DFT results

* Ta2O5 in Cmmm, orthorhombic: HSE06 computed maximum bandgap in the neighbourhood of the Fermi energy 3.653 eV, computed electronic gap between occupied and empty levels 3.653 eV; vs experiment: Ta2O5 (Amm2): band gap 4.0 eV (powder, diffuse reflectance)
* PbMgC2N4 in C2/m, monoclinic, neutral C vacancy defect, 32-atom cell: HSE06 computed maximum bandgap in the neighbourhood of the Fermi energy 1.063 eV, computed electronic gap between occupied and empty levels 0.000 eV
* ordered Ge0.5Si0.5O2 in P21/c, monoclinic, In dopant on a Si site, 16.7% In: PBE computed maximum bandgap in the neighbourhood of the Fermi energy 2.644 eV, computed electronic gap between occupied and empty levels 0.000 eV
* SiO2 in P6322, hexagonal, Ga dopant on a Si site, 1 in 12: PBE computed maximum bandgap in the neighbourhood of the Fermi energy 5.144 eV, computed electronic gap between occupied and empty levels 0.000 eV; vs experiment: SiO2 (P3221): optical gap 8.5 eV (the onset of absorption, not the exciton's peak, at 80 K, by optical absorption, on a single crystal)
* CrCuS2 in R3m, rhombohedral, Br dopant on a S site (6-fold site), 1 in 14: HSE06 computed maximum bandgap in the neighbourhood of the Fermi energy 1.131 eV, computed electronic gap between occupied and empty levels 0.000 eV, total magnetic moment per cell 22 Bohr magnetons, highest spin moment of any atom 3.255 Bohr magnetons; vs experiment: CrCuS2 (R3m): band gap 0.83 eV (nanostructure, UV-vis-NIR absorption)
* Al2Sc3InN6 in P3m1, trigonal, Pb dopant on a Sc site (site 2 of 3), 1 in 9: HSE06 computed maximum bandgap in the neighbourhood of the Fermi energy 1.254 eV, computed electronic gap between occupied and empty levels 0.919 eV, total magnetic moment per cell 1 Bohr magnetons, highest spin moment of any atom 0.221 Bohr magnetons
* LiH2OBr in Cmcm, orthorhombic: revPBE+D3(BJ) computed maximum bandgap in the neighbourhood of the Fermi energy 4.868 eV, computed electronic gap between occupied and empty levels 4.868 eV
* tetragonal InLiO2, Mg dopant on a Li site, 25% Mg: PBEsol computed maximum bandgap in the neighbourhood of the Fermi energy 1.377 eV, computed electronic gap between occupied and empty levels 0.000 eV; vs experiment: undoped InLiO2 (tetragonal, I41/amd): band gap 4.0 eV (powder, UV-vis diffuse reflectance)
* PtK2C2 in P-3m1, trigonal: PBE0 computed maximum bandgap in the neighbourhood of the Fermi energy 2.423 eV, computed electronic gap between occupied and empty levels 2.423 eV
* GaS in R-3m, rhombohedral, neutral S self-interstitial, 28-atom cell: PBE+D3(BJ) computed maximum bandgap in the neighbourhood of the Fermi energy 1.540 eV, computed electronic gap between occupied and empty levels 1.540 eV; vs experiment: GaS (3-layer polytype, R-3m): band gap 2.55 eV (film, room-temperature photoluminescence)
* ordered Mg0.25Zn0.75O in I-42m, tetragonal: PBEsol+D3 computed maximum bandgap in the neighbourhood of the Fermi energy 1.409 eV, computed electronic gap between occupied and empty levels 1.409 eV; vs experiment: Mg0.25Zn0.75O (alloy, P63mc): band gap 3.83 eV (film, optical absorption)
* ordered PbZr0.5Ti0.5O3 in Pmm2, orthorhombic: HSE06 computed maximum bandgap in the neighbourhood of the Fermi energy 3.680 eV, computed electronic gap between occupied and empty levels 3.680 eV
* kieserite-type MgH2SeO5 in C2/c, In substituting for Mg, 1 in 4: LDA computed maximum bandgap in the neighbourhood of the Fermi energy 2.697 eV, computed electronic gap between occupied and empty levels 0.000 eV
* Al2NP in R3m, rhombohedral: HSE06+D3(BJ) computed maximum bandgap in the neighbourhood of the Fermi energy 0.232 eV, computed electronic gap between occupied and empty levels 0.232 eV
* Li16Nb2N8O in R-3, neutral Li vacancy (next to 6 Li, 3 N and 1 O), 27-atom cell: PBE computed maximum bandgap in the neighbourhood of the Fermi energy 3.583 eV, computed electronic gap between occupied and empty levels 0.000 eV
* SnGeSTe in R3m, P substituting for Te, 1 in 7: PW91 computed maximum bandgap in the neighbourhood of the Fermi energy 0.320 eV, computed electronic gap between occupied and empty levels 0.000 eV